DFT results

## Ta2MoReS8 [Cm]
PBE+D3(BJ) results
average volume per atom: 17.7 Å3/atom

## GeTi3O8 [Cmmm]
GGA-PBEsol results
calculated E_g: 1.46 eV

## PtIr2Al6 [Pmmm]
GGA-PBE results
density of states within about 0.2 eV of the Fermi energy: 0.396 states/eV per atom

## LiBiO2 [P63/mmc]
SevenNet-l3i5 (machine-learned potential) results
average volume per atom: 17.5 Å3/atom
measured: LiBiO2 (Ibam): volume = 14.51 Å³/atom (diffraction)

## Co3Fe [Pm-3m]
GGA-PBEsol results
density of states within about 0.2 eV of the Fermi energy: 1.075 states/eV per atom
mean magnitude of the group velocity on the Fermi surface: 3.299 10⁵ m/s
spin polarization P close to the Fermi level: -63.66 %
maximum atom-resolved spin moment: 2.620 μB

## InGa4AlSb6 [Cm]
r²SCAN results
formation energy: -0.22 eV atom⁻¹

## InSn5 [F222], -1% equibiaxial strain in (001)
GGA-PBE results
a-axis lattice constant: 3.195 angstrom
b lattice parameter: 8.273 angstrom
lattice parameter c: 25.44 angstrom
density: 6.998 g/cm3
avg. NN distance r_NN: 3.058 angstrom
d_min(In–first shell): 3.080 angstrom

## TbH2 [Fm-3m], -2.25% biaxial strain in the (111) plane, other dimensions held
GGA-PBEsol results
remark: not the ground state
avg. NN distance r_NN: 2.206 angstrom
d_min(Tb–first shell): 2.206 angstrom
longest Tb–X distance (X = first-shell neighbor): 2.220 angstrom

## InGa2As2Sb [Imm2], +1% equibiaxial strain in (001)
PET-OMat-S (machine-learned potential) results
strain energy: 1.238 meV atom⁻¹
average in-plane stress (tensile positive): 0.745 GPa

## M'-yttrium tantalate [P2/c], ε_biax = +1.6% in the (001) plane, all other strains zero
GGA-PBEsol results
strain energy: 6.394 meV atom⁻¹
average in-plane stress (tensile positive): 5.145 GPa

## Ti4GaAl3 [Cmmm]
GGA-PBEsol results
density of states within about 0.2 eV of the Fermi energy: 0.858 states/eV per atom

## InGaAl2O6 [Cm], +3% equibiaxial strain in (010)
PBE0@PBE results
calculated E_g: 4.84 eV

## tribarium tungstate (Ba3WO6) [R-3]
GGA-PBEsol results
average volume per atom: 18.1 Å3/atom

## ZrSnS4 [Cmmm]
GGA-PBEsol results
density of states within about 0.2 eV of the Fermi energy: 0.089 states/eV per atom

## LiO8 [C2/m], +1% biaxial strain in the (001) plane
PBE+D3(BJ) results
longest O–X distance (X = first-shell neighbor): 1.259 angstrom
perpendicular strain ε_⊥ along the (001) normal: -0.437 %

## gray antimony (Sb), +2% equibiaxial strain in (0001)
CHGNet 0.3.0 (machine-learned potential) results
remark: without LO-TO splitting
highest optical phonon frequency at Γ: 68 cm⁻¹
measured: unstrained Sb (R-3m): highest zone-centre phonon = 155.8 cm⁻¹ (single crystal, 7 K, femtosecond pump-probe reflectivity)

## SnGeRhVTe6, two-dimensional crystal, isotropic in-plane strain of +4.8%
GGA-PBE results
remark: doubtful
electron affinity χ: 4.87 eV

## WMoO6 [Cmm2], under uniaxial strain of +3% in the [001] direction, other dimensions fixed
GGA-PBE results
calculated lowest direct band-gap energy E_dir: 1.039 eV

## In4P3As [Cm]
GFN1-xTB (tight binding) results
G_Hill: 22.32 GPa
E_VRH: 59.95 GPa

## Ta6WC7 [C2/m]
r²SCAN results
formation energy: -0.58 eV atom⁻¹

## Hg4SSeTe2 [P3m1]
GGA-PBE results
density: 7.396 g/cm3
avg. NN distance r_NN: 2.732 angstrom
a-axis lattice constant: 4.524 angstrom
lattice parameter c: 14.80 angstrom
mean Hg-site bond distance (CN = 4): 2.776 angstrom

## CuSiP2 [I-42d], +2.4% equibiaxial strain in (001)
GGA-PBEsol results
density of states within about 0.2 eV of the Fermi energy: 0.578 states/eV per atom

## Ag2CuSn [P-6m2], under an applied pressure of 4 GPa
DFT-LDA results
density of states within about 0.2 eV of the Fermi energy: 0.299 states/eV per atom

## MgZnO2 [R3m]
GGA-PBEsol results
remark: without LO-TO splitting
highest optical phonon frequency at Γ: 542 cm⁻¹